Calculated properties

TiIrPtAu in Pmmm, orthorhombic; PBEsol; V/N: 15.0 Å^3/atom
CaMg2Sb2O8 in P-3, trigonal; MACE-MPA-0 (machine-learned potential); single-crystal elastic constant C44: 11.55 GPa; Poisson's ratio (Hill): 0.369; longitudinal wave velocity of the polycrystalline aggregate: 5.205 km s⁻¹; polycrystalline shear wave velocity: 2.372 km s⁻¹; Debye characteristic temperature from elastic data: 310.8 K
RbBe2BO3F2 in R32, rhombohedral, on the lattice of KBe2BO3F2; HSE06@PBE; calculated bandgap: 8.28 eV; vs lab value: unstrained RbBe2BO3F2 (R32): optical gap = 7.75 eV (UV absorption edge)
LaGaAl in P-6m2, hexagonal; HSE06; lowest ω_opt(Γ) (< 0 if imaginary): 84.80 cm⁻¹
ZnPb5Se6 in C2/m, monoclinic, on the lattice of CdPb5Se6; PBEsol (remark: without LO-TO splitting); ω_max(Γ): 151 cm⁻¹
AgMgCuS2 in Pccm, orthorhombic, at 1.5 GPa; PET-OMAD-S (machine-learned potential); lowest ω_opt(Γ) (< 0 if imaginary): 29.09 cm⁻¹
α-Zn2V2O7, -0.5% uniaxial strain along [001]; r²SCAN; lowest ω_opt(Γ) (< 0 if imaginary): 72.95 cm⁻¹; one-third of the trace of the high-frequency dielectric tensor: 4.151; static refractive index n(0) averaged over directions: 2.037
Rb2NaKH4 in Cmmm, orthorhombic; revPBE0; V/N: 24.5 Å^3/atom
GePtO4 in I41md, tetragonal; r²SCAN; V/N: 10.1 Å^3/atom
Sc3ZrTi2Co6 in Cmmm; r²SCAN (remark: doubtful); ΔEf: -0.38 eV per atom
Rb4OBrI in I4mm, tetragonal; r2SCAN+D3(BJ)-ATM (remark: without LO-TO splitting); ω_max(Γ): 252 cm⁻¹
BaSnS3 in R-3c, rhombohedral; r2SCANh; calculated Eg^dir: 0.955 eV
PbHgS2 in C2/m, monoclinic; rVV10; ΔEf: -0.38 eV per atom
CdBePH in P3m1, trigonal; PET-OMAD-S (machine-learned potential); V/N: 13.0 Å^3/atom
V2AuCu in P4/mmm; MACE-MPA-0 (machine-learned potential); V/N: 14.2 Å^3/atom
CsNaSeF6 in P312, trigonal, -2% biaxial strain in the (0001) plane; HSE06+BSE; Eb (lowest direct exciton): 2.481 eV; first bright exciton energy EX: 3.445 eV; index of refraction n at a wavelength of 589 nm accounting for electron-hole attraction: 1.635
LaAgCdP2 in P3m1, trigonal; HSE06; V/N: 22.5 Å^3/atom
NbMoSi2C4 in P3m1, at 4 GPa; PET-OMAD-S (machine-learned potential); V/N: 11.6 Å^3/atom
In3Ga2P4As in Imm2, -1.5% biaxial strain in the (001) plane; DD-r2SCANH; calculated bandgap: 1.49 eV
K2Li2SeTe in P4mm, tetragonal, +2.4% uniaxial strain along [110]; PET-OMat-S (machine-learned potential); strain-induced change in total energy: 1.788 meV per atom; σ (uniaxial, tension positive): 0.857 GPa
BePb4SSe4 in R3m, rhombohedral; HSE06; calculated bandgap: 1.20 eV
Tl3H2Cl in Immm, at 1.5 GPa; CHGNet 0.3.0 (machine-learned potential); lowest ω_opt(Γ) (< 0 if imaginary): -34.10 cm⁻¹
Sc3Ir2Ga in P4/mmm, tetragonal; PET-OMAD-S (machine-learned potential); Hill-averaged shear modulus GH: 32.48 GPa; isotropic Young's modulus in the Voigt–Reuss–Hill (VRH) scheme: 89.69 GPa; single-crystal elastic constant C11: 140.5 GPa; single-crystal elastic constant C12: 135.9 GPa; single-crystal elastic constant C13: 108.9 GPa; single-crystal elastic constant C33: 144.1 GPa
SiS2 in Pna21; r²SCAN; V/N: 22.2 Å^3/atom; vs lab value: SiS2 (I-42d): volume = 21.34 Å³/atom (diffraction)
Cd3ZnSeTe3 in R3m, -0.75% biaxial strain in the (10-10) plane; Stillinger-Weber (force field) (remark: without LO-TO splitting); ω_max(Γ): 289 cm⁻¹
In2GaAlSb2P2 in P1, triclinic; r²SCAN; V/N: 27.0 Å^3/atom
LaGaSe2 in P21, +3% biaxial strain in the (001) plane, other dimensions held; LDA; strain-induced change in total energy: 18.61 meV per atom; avg. in-plane stress (+ = tension): 4.052 GPa
Cd2AsI in I-42d, tetragonal, at 1 GPa; SevenNet-0 (machine-learned potential); lowest ω_opt(Γ) (< 0 if imaginary): 37.38 cm⁻¹
Ba3Lu2O6 in I4/mmm, tetragonal; HSE06; calculated Eg^dir: 3.869 eV; hole effective mass (harmonic mean over directions): 1.522 m_e
Ag2CuAuGa8 in I4/mmm, tetragonal; HSE06; near-Fermi-level density of states (DOS, window half-width ≈ 0.4 eV): 0.267 states/eV per atom; enthalpy of mixing ΔH_mix from the P4/mmm end members AgCuGa4 and AgAuGa4: 1.127 meV per atom
TaPd2 in I4/mmm, tetragonal; PBEsol; ρ × λ parallel to the c axis: 13.93 10⁻¹⁶ Ω m²
Hg2SnSiP4 in I-4, tetragonal; PBEsol; hole effective mass (harmonic mean over directions): 0.141 m_e; Hill-averaged shear modulus GH: 35.56 GPa; isotropic Young's modulus in the Voigt–Reuss–Hill (VRH) scheme: 92.00 GPa; single-crystal elastic constant C11: 106.8 GPa; single-crystal elastic constant C12: 56.90 GPa